DFT results

* As2HfSb2Zr3 in P3m1: r2SCAN bulk modulus 115 GPa
* Ca2H7Rb3 in I4/mmm: r2SCAN bulk modulus 21 GPa
* monoclinic EuO4P: r2SCAN bulk modulus 117 GPa; vs experiment: bulk modulus = 127 GPa (polycrystal)
* Cu2RhZn5 in I4/mmm: r2SCAN bulk modulus 143 GPa
* gray As in R-3m: r²SCAN+rVV10 bulk modulus 43 GPa; vs experiment: bulk modulus = 59 GPa
* FeIrSi2Y2 in P-4m2: r2SCAN bulk modulus 107 GPa
* RbTeF5 in Pnma: r2SCAN bulk modulus 16 GPa
* O6Sr2YZr in P2_1/c: r2SCAN bulk modulus 127 GPa